Calculated properties

| Compound | Symmetry | Functional | Result | observed |
|---|---|---|---|---|
| TiSi3C4 | R3m | GFN1-xTB (tight binding) | lowest Γ-point phonon frequency excluding acoustic modes (imaginary reported as negative) 112.4 cm^-1 | - |
| In2TeSe | P3m1 | MACE-MPA-0+D3(BJ) (machine-learned potential) | lowest Γ-point phonon frequency excluding acoustic modes (imaginary reported as negative) 15.12 cm^-1 | - |
| BaAl2HfO6 | No. 44 | SevenNet-0 (machine-learned potential) | lowest Γ-point phonon frequency excluding acoustic modes (imaginary reported as negative) -183.5 cm^-1 | - |
| hexagonal cadmium selenide | - | GGA-PBEsol | lowest Γ-point phonon frequency excluding acoustic modes (imaginary reported as negative) 32.95 cm^-1 | - |
| TiMoS4 | No. 187 | PBE+D3(BJ) | lowest Γ-point phonon frequency excluding acoustic modes (imaginary reported as negative) 33.96 cm^-1 | - |
| 4H-germanium | No. 194 | GFN1-xTB (tight binding) | lowest Γ-point phonon frequency excluding acoustic modes (imaginary reported as negative) 41.98 cm^-1 | - |
| 4H-SiC | P63mc | r²SCAN | lowest Γ-point phonon frequency excluding acoustic modes (imaginary reported as negative) 200.1 cm^-1; one-third of the trace of the high-frequency dielectric tensor 6.620; long-wavelength refractive index n_∞ averaged over polarisation directions 2.573; birefringence n_∥ − n_⊥ relative to the optic axis 0.050 | electronic permittivity 6.56 (4H, in the basal plane), refractive index 2.7 (4H); SiC (4-layer polytype, P63mc): size of the birefringence 0.0543 (doped, at 584 nm, interference fringes in a prism) |
| SrAu2 | No. 191 | r²SCAN | lowest Γ-point phonon frequency excluding acoustic modes (imaginary reported as negative) 49.84 cm^-1 | - |